Computed values

baddeleyite-type TaNO, Lu_Ta defect, 6.25% Lu-doped; r²SCAN; lattice constant a: 5.018 Å; lattice constant b: 5.037 Å; lattice constant c: 5.216 Å; mean distance from the doped site to its 7 nearest neighbours: 2.235 Å; change in volume per atom: 1.586 %
Sr2Cu2Zn (C2/m), Li_Cu defect, 1 in every 14 substituted; r²SCAN; lattice constant a: 7.426 Å; lattice constant b: 9.580 Å; lattice constant c: 4.294 Å; mean distance from the doped site to its 3 nearest neighbours: 2.599 Å; change in volume per atom: 1.072 %
TaV2N (C2/m); r²SCAN; lattice constant a: 7.966 Å; lattice constant b: 4.403 Å; lattice constant c: 2.840 Å; density: 9.957 g/cm³; mean distance to the nearest neighbour: 2.015 Å; β of the conventional cell: 96.32 °
CaMnC2O6 (R-3), Ag_Ca defect, 1 in every 4 substituted; r²SCAN; lattice constant a: 4.867 Å; lattice constant c: 16.22 Å; mean distance from the doped site to its 6 nearest neighbours: 2.454 Å; change in volume per atom: -1.200 %
AlVO4 (F-43m); GGA-PBEsol; lattice constant a: 7.964 Å
Cs3CdH5 (I4/mcm); HSE; lattice constant a: 8.445 Å; lattice constant c: 12.75 Å; vs measured: a = 8.424, c = 12.592 Å
PbSn2HgTe4 (Pmmm), Sb substituting for Sn, 1 in 8; r²SCAN; lattice constant a: 4.478 Å; lattice constant b: 6.384 Å; lattice constant c: 8.970 Å; change in volume per atom: 0.654 %
NaBe2Zn2P3 (C2/m); GGA-PBEsol; lattice constant a: 6.698 Å; lattice constant b: 3.869 Å; lattice constant c: 10.32 Å; density: 3.368 g/cm³; mean distance to the nearest neighbour: 2.317 Å; mean distance from Be to its 3 nearest neighbours: 2.329 Å
Ca3Cu2Ga9 (Immm), Si substituting for Ga (6-fold site), 5.56% Si; r²SCAN; lattice constant a: 4.250 Å; lattice constant b: 9.588 Å; lattice constant c: 12.46 Å; mean distance from the doped site to its 6 nearest neighbours: 2.613 Å; change in volume per atom: -0.007 %
ordered In2S1.5Se1.5 (Pm), Ge_In defect (site 3 of 8), 1 in every 16 substituted; rVV10; lattice constant a: 9.971 Å; lattice constant b: 3.964 Å; lattice constant c: 13.56 Å; mean distance from the doped site to its 6 nearest neighbours: 2.728 Å; change in volume per atom: 0.729 %
Ba2IrGaN (P4/mmm), Ru_Ir defect, 1 in every 6 substituted; r²SCAN; lattice constant a: 5.859 Å; lattice constant c: 3.754 Å; mean distance from the doped site to its 2 nearest neighbours: 1.875 Å; change in volume per atom: -0.188 %
SnTe (Pnma); r2SCAN+rVV10; lattice constant a: 12.22 Å; lattice constant b: 4.409 Å; lattice constant c: 4.792 Å
Ca4PrB3O10 (Cm); GGA-PBEsol; lattice constant a: 8.071 Å; lattice constant b: 16.00 Å; lattice constant c: 3.566 Å; vs measured: a = 8.135, b = 16.067, c = 3.602 Å (295 K, powder XRD, on the paper's own axes)
Mn2Ir2Co2GaSi (P-4m2), Sn_Ga defect, 1 in every 4 substituted; r²SCAN; lattice constant a: 4.148 Å; lattice constant c: 5.959 Å; mean distance from the doped site to its 8 nearest neighbours: 2.637 Å; change in volume per atom: 1.844 %
V5S8 (C2/m), Au_S defect (site 2 of 3), 1 in every 16 substituted; r²SCAN; lattice constant a: 11.33 Å; lattice constant b: 6.950 Å; lattice constant c: 8.059 Å; mean distance from the doped site to its 3 nearest neighbours: 2.685 Å; change in volume per atom: 4.495 %
In2F3 (P-1), Br_F defect (site 3 of 3), 1 in every 18 substituted; GGA-PBEsol; lattice constant a: 4.730 Å; lattice constant b: 5.835 Å; lattice constant c: 7.751 Å; mean distance from the doped site to its 5 nearest neighbours: 3.019 Å; change in volume per atom: 5.740 %
KBO2 (R-3c); HSE; lattice constant a: 12.77 Å; lattice constant c: 7.451 Å; vs measured: a = 12.77, c = 7.35 Å
TiRuO4 (P21/c); r²SCAN; lattice constant a: 5.500 Å; lattice constant b: 4.617 Å; lattice constant c: 5.453 Å; density: 5.626 g/cm³; mean distance to the nearest neighbour: 1.936 Å; β of the conventional cell: 114.8 °
pyrochlore In2Ge2O7, B_Ge defect, 1 in every 8 substituted; r²SCAN; lattice constant a: 9.759 Å; mean distance from the doped site to its 6 nearest neighbours: 2.115 Å; change in volume per atom: 0.624 %
Ag2Ga2Se3Te (C2); r²SCAN; lattice constant a: 12.71 Å; lattice constant b: 6.048 Å; lattice constant c: 6.173 Å
In2AlAs2Sb (Cm), Se substituting for As (site 2 of 4), 12.5% Se; r²SCAN; lattice constant a: 22.48 Å; lattice constant b: 4.364 Å; lattice constant c: 7.554 Å; mean distance from the doped site to its 4 nearest neighbours: 2.734 Å; change in volume per atom: 1.598 %
Sr2PdGa3 (P-6m2); r²SCAN; lattice constant a: 4.329 Å; lattice constant c: 9.356 Å
Cu2CdGeS3Te (Cm), P_S defect (site 1 of 2), 1 in every 12 substituted; r²SCAN; lattice constant a: 8.060 Å; lattice constant b: 7.935 Å; lattice constant c: 6.706 Å; mean distance from the doped site to its 4 nearest neighbours: 2.304 Å; change in volume per atom: 0.083 %
VIr3In2 (P4/mmm); r²SCAN; lattice constant a: 2.937 Å; lattice constant c: 11.02 Å; density: 14.98 g/cm³; mean distance to the nearest neighbour: 2.710 Å; shortest distance between two atoms: 2.608 Å